{"compound": "Cu2HgSnSeTe3", "space_group": "Cm", "system": "S substituting for Se, 1 in 4", "method": "LDA", "electronic density of states near the Fermi level (within about 0.4 eV) [states/eV per atom]": 0.167}
{"compound": "Ge2Bi2S5", "space_group": "P-3m1, no. 164", "system": "two-dimensional structure, layer count 1", "method": "LDA", "VBM depth below vacuum [eV]": 6.00}
{"compound": "MgZn6Se5Te2", "space_group": "R3m, no. 160", "system": "neutral vacant Te site (VTe) (next to 4 Zn), 42 atoms per supercell, pure elements as reference", "method": "LDA", "remark": "doubtful: the cell isn't fully relaxed", "energy of formation [eV]": 2.82}
{"compound": "Nb2IrRh", "space_group": "P4/mmm, no. 123", "method": "HSE06", "incompressibility [GPa]": 267}
{"compound": "In2Al4N5As", "space_group": "P3m1", "system": "Pb substituting for In (site 2 of 2), 1 in 8", "method": "PBEsol", "ΔE_sub [eV]": 2.30}
{"compound": "CaCu2Si", "space_group": "R-3m", "system": "(10-10) surface, 3.5 Å film", "method": "SCAN+rVV10", "remark": "doubtful: it includes the strain energy of another functional's geometry", "surface formation energy [J m⁻²]": 1.46}
{"compound": "delafossite ScCuO2", "space_group": "R-3m", "system": "Au substituting for Cu, 25% Au", "method": "HSE06", "calculated widest gap in the density of states around EF [eV]": 3.359, "calculated energy of the lowest unoccupied state relative to the highest occupied state [eV]": 3.359, "experiment": "undoped ScCuO2 (3-layer polytype, R-3m): optical gap = 3.88 eV (powder, UV-vis absorption spectra)"}
{"compound": "SrMgGe3(0 0 1)", "space_group": "Cmcm, no. 63", "system": "8.1-Å-thick slab", "method": "r²SCAN", "average nearest-neighbor distance ⟨dNN⟩ [Å]": 2.709, "slab thickness d between the centres of the outermost atoms [Å]": 6.419, "shortest nearest-neighbor distance [Å]": 2.429}
{"compound": "BaTiSe3", "space_group": "P3m1", "system": "(11-20) surface, 9.0 Å film", "method": "PET-OMat-S (machine-learned potential)", "surface formation energy [J m⁻²]": -0.15}
{"compound": "Mg2MoWSe8", "space_group": "P2, no. 3", "method": "TPSS", "remark": "doubtful: it includes the strain energy of another functional's geometry", "E_form [eV per atom]": -0.46}
{"compound": "YAg6Al4", "space_group": "P-6m2, no. 187", "system": "neutral Ag self-interstitial (Ag_{i}), 33 atoms per supercell, pure elements as reference", "method": "LDA", "remark": "doubtful: it includes the strain energy of another functional's geometry", "energy of formation [eV]": 0.90}
{"compound": "ZnGeO3", "space_group": "Pnma, no. 62", "system": "Cd at the Zn position (CdZn), sublattice concentration 1/8", "method": "HSE06", "remark": "doubtful: it includes the strain energy of another functional's geometry", "ΔE_sub [eV]": 1.11}
{"compound": "ScHfZn2", "system": "(110) thin film, thickness ~9 Å, Zr replacing the outermost Hf atoms", "method": "r²SCAN", "vacuum work function [eV]": 3.94}
{"compound": "Ba2MgAl2As4(0 1 0)", "space_group": "C2/m, no. 12", "system": "8.1-Å-thick slab", "method": "HSE06", "calculated electronic band gap [eV]": 0.70}
{"compound": "Sr8Rh5", "space_group": "Pm-3m", "method": "r²SCAN", "a-axis lattice constant [Å]": 7.260}
{"compound": "brownmillerite Ca2Al2O5", "system": "Se at the O position (SeO) (site 3 of 3), sublattice concentration 1/20", "method": "PBEsol", "ΔE_sub [eV]": 4.64}
{"compound": "TiBi4", "space_group": "C2/c, no. 15", "system": "Sc at the Ti position (ScTi), sublattice concentration 1/6", "method": "HSE06", "ΔE_sub [eV]": -0.04}
{"compound": "Cu4GaTe5", "space_group": "R3m", "method": "PET-OMAD-S (machine-learned potential)", "frequency of the lowest Γ-point optical mode (negative values denote imaginary frequencies) [cm⁻¹]": 20.44}
{"compound": "MnPd3Pt2", "space_group": "C2, no. 5", "method": "HSE06", "remark": "not the ground state", "atomic volume [A^3/atom]": 15.1}
{"compound": "FeRh4AuGa2", "space_group": "P4/mmm, no. 123", "method": "HSE06", "remark": "doubtful: it relaxed to a cell whose proportions differ from the given one's by over 8%", "magnetization M [Bohr magnetons per atom]": 0.65}
{"compound": "HfTa2MoC3(11-20)", "space_group": "R3m, no. 160", "system": "6.2-Å-thick slab", "method": "r²SCAN", "surface formation energy [J m⁻²]": 3.42}
{"compound": "Ca2TiGeO6", "space_group": "I4/m", "method": "r²SCAN", "remark": "doubtful", "mh* (harmonic average over directions) [m₀]": 1.679}
{"compound": "Sr4AsP3F4", "space_group": "Cm", "method": "optB88-vdW", "remark": "doubtful: it includes the strain energy of another functional's geometry", "E_form [eV per atom]": -2.60}
{"compound": "Ba2ZnO3", "space_group": "C2/c, no. 15", "system": "Si at the O position (SiO) (site 1 of 4), sublattice concentration 1/12", "method": "GAM", "remark": "doubtful: it includes the strain energy of another functional's geometry", "ΔE_sub [eV]": 5.42}
{"compound": "Ca3Al2Si2", "space_group": "Immm, no. 71", "method": "rVV10", "electronic density of states near the Fermi level (within about 0.2 eV) [states/eV per atom]": 0.283}
{"compound": "Mg2CdZnO4", "space_group": "I-42m", "system": "(100) surface, 9.4 Å film", "method": "HSE06", "electron affinity (EA) [eV]": 5.95}
{"compound": "Nb2Se", "space_group": "P4/nmm, no. 129", "method": "rev-vdW-DF2", "electronic density of states near the Fermi level (within about 0.2 eV) [states/eV per atom]": 0.654}
{"compound": "Y2C2Se", "space_group": "P-1, no. 2", "system": "O at the C position (OC) (site 2 of 2), sublattice concentration 1/12", "method": "LDA", "electronic density of states near the Fermi level (within about 0.4 eV) [states/eV per atom]": 0.281}
{"compound": "Al5InGa2Sb4As4", "space_group": "P1, no. 1", "method": "SevenNet-l3i5+D3(BJ) (machine-learned potential)", "GH [GPa]": 14.68, "VRH Young's modulus [GPa]": 40.64, "Γ-point frequency of the computational cell's topmost phonon branch [cm⁻¹]": 375.5, "enthalpy of mixing ΔH_mix from the Cm end members Al5Ga3Sb4As4 and Al5In3Sb4As4 [meV atom⁻¹]": 2.543, "Poisson's ratio (Hill)": 0.384, "empirical Vickers hardness estimate [GPa]": 2.217}
{"compound": "AgCuAl2Te4", "space_group": "I-42m", "method": "LDA", "elastic stiffness coefficient c44 [GPa]": 29.85, "Poisson's ratio (Hill)": 0.334, "longitudinal sound velocity vl (polycrystalline) [km s⁻¹]": 4.000, "polycrystalline shear wave velocity [km s⁻¹]": 1.996, "elastic Debye temperature θD [K]": 221.3}
{"compound": "CaMgAu4In2(11-20)", "space_group": "R-3m, no. 166", "system": "11.9-Å-thick slab", "method": "PET-OMat-S (machine-learned potential)", "surface formation energy [J m⁻²]": 0.60}
{"compound": "Y2Mn3FeGe4", "space_group": "C222, no. 21", "method": "PBEsol+DMFT", "calculated electronic band gap [eV]": 0.00}